MgCr2O4 (magnesium chromite) (space group Fd-3m); MS2; site-resolved spin magnetic moment of Cr 2.37 μB [measured: ordered moment = 2.63 μB (for Cr, 4.2 K)]
Cr2AlC MAX phase (space group P63/mmc); GGA-PBEsol; site-resolved spin magnetic moment of Cr 0.00 μB; site-resolved spin magnetic moment of C 0.00 μB
Cr3B4 (space group Immm); r2SCAN+D4; site-resolved spin magnetic moment of Cr 1.52 μB
HgCr2Se4 (space group Fd-3m); revPBE+D3 (remark: D3 may have made this false); site-resolved spin magnetic moment of Cr 2.79 μB [measured: ordered moment = 3 μB (for Cr, 2 K, saturation magnetization per Cr ion)]